DFT results

Calculations on HfSn2S6 [C2/m] with MACE-MPA-0+D3(BJ) (machine-learned potential) yield a mean atomic volume of 22.0 Å3/atom.
With SevenNet-l3i5 (machine-learned potential), we obtain for ScIn3AlN5 [Imm2] a mean atomic volume of 14.6 Å3/atom.
Calculations on AuAl [Cmmm] with rSCAN yield a mean atomic volume of 16.9 Å3/atom.
With DFT-r2SCAN, we obtain for NbFe2Ni8 [C2/m] (remark: doubtful) a mean atomic volume of 11.4 Å3/atom.
With DFT-PBEsol, we obtain for Y3Li4Ge4 [Immm] a mean atomic volume of 18.2 Å3/atom.
With SevenNet-0 (machine-learned potential), we obtain for Zr6AlGaN2 [Amm2] a mean atomic volume of 17.5 Å3/atom.
Calculations on CuBr3 [R-3m] with PET-OMat-S (machine-learned potential) yield a mean atomic volume of 27.2 Å3/atom.
Calculations on coronene (C24H12) (under 4 GPa) with HSE06+D3 yield a mean atomic volume of 8.1 Å3/atom. In experiments on C24H12 (P21/c) at ambient pressure, the volume is 9.85 Å³/atom (diffraction).
Calculations on C9H9ClO3 [P2_1] (under 2 GPa) with MACE-MPA-0+D3(BJ) (machine-learned potential) (remark: doubtful: it relaxed to a cell whose proportions differ from the given one's by over 8%) yield a mean atomic volume of 9.5 Å3/atom. Measurements on C9H9ClO3 (P21) at ambient pressure find a volume of 10.29 Å³/atom (122 K, diffraction).
With WC, we obtain for spinel Ni2GeO4 a mean atomic volume of 9.9 Å3/atom.
Calculations on YSi3 [Pm-3m] with DFT-r2SCAN yield a mean atomic volume of 17.7 Å3/atom.
Calculations on Rh3Pt2Ni [P3m1] with DFT-HSE06 (remark: not the ground state; doubtful) yield a mean atomic volume of 14.2 Å3/atom.
Calculations on La2SbTe [Cmme] with DFT (LDA) yield a mean atomic volume of 32.7 Å3/atom.
With DFT-PBEsol, we obtain for RuNiCu [Imm2] a mean atomic volume of 11.8 Å3/atom.
Calculations on Li4MgP2 [R-3m] with MACE-MPA-0 (machine-learned potential) yield a mean atomic volume of 19.3 Å3/atom.
Calculations on Co4Ag3 [I4/mmm] with SevenNet-l3i5 (machine-learned potential) yield a mean atomic volume of 14.1 Å3/atom.
With DFT-r2SCAN, we obtain for Zn3SnHg2S6 [P1] a mean atomic volume of 23.4 Å3/atom.
With DFT-PBEsol, we obtain for beta-MoB [Cmcm] (+0.8% uniaxial strain along [010]) a mean atomic volume of 10.2 Å3/atom. In the lab, unstrained MoB (I41/amd) shows a volume of 10.23 Å³/atom (diffraction).
Calculations on TaNb2Si6 [I2_12_12_1] (I212121 ordering, 67% unlike pairs) with DFT-PBEsol yield a mean atomic volume of 14.4 Å3/atom.
Calculations on HfSb2 [Pnma] with DFT-PBEsol yield a mean atomic volume of 23.2 Å3/atom. Measurements on HfSb2 (Pnnm) find a volume of 24.00 Å³/atom (diffraction).
Calculations on AgCu [P4/mmm] (-2.25% uniaxial strain parallel to [110]) with PET-OMat-S (machine-learned potential) yield a mean atomic volume of 14.8 Å3/atom.
Calculations on TiPt2S5Se [Cm] with r²SCAN+D3(BJ) yield a mean atomic volume of 19.4 Å3/atom.
Calculations on Sb2Al2NAs3 [P-4m2] with DFT-PBEsol yield a mean atomic volume of 23.5 Å3/atom.
With DFT-HSE06, we obtain for Ga2AlB2As5 [R3m] (R3m order with 20% unlike pairs) a mean atomic volume of 19.0 Å3/atom.
With DFT-r2SCAN, we obtain for Ta2Nb2MoP5 [P-6m2] a mean atomic volume of 15.6 Å3/atom.
Calculations on IrPtNi2Al4 [I4mm] (+1.5% uniaxial strain parallel to [110]) with DFT-PBEsol yield a mean atomic volume of 13.0 Å3/atom.
With r²SCAN+rVV10, we obtain for Mo2VS6 [C2/m] a mean atomic volume of 18.5 Å3/atom.
Calculations on Cd2SnPbP3As [P1] with MACE-MPA-0 (machine-learned potential) yield a mean atomic volume of 28.0 Å3/atom.
Calculations on LaBiS [P4/nmm] ((001) plane strained biaxially by -0.8%) with DFT-r2SCAN yield a mean atomic volume of 27.8 Å3/atom.
With DFT-PBEsol, we obtain for BaSrMnO4 [I4mm] a mean atomic volume of 13.4 Å3/atom.
Calculations on Na2PdCl6 [R-3] with optB88-vdW yield a mean atomic volume of 22.9 Å3/atom.
Calculations on YLuAu6 [Pmm2] with DFT-r2SCAN yield a mean atomic volume of 19.4 Å3/atom.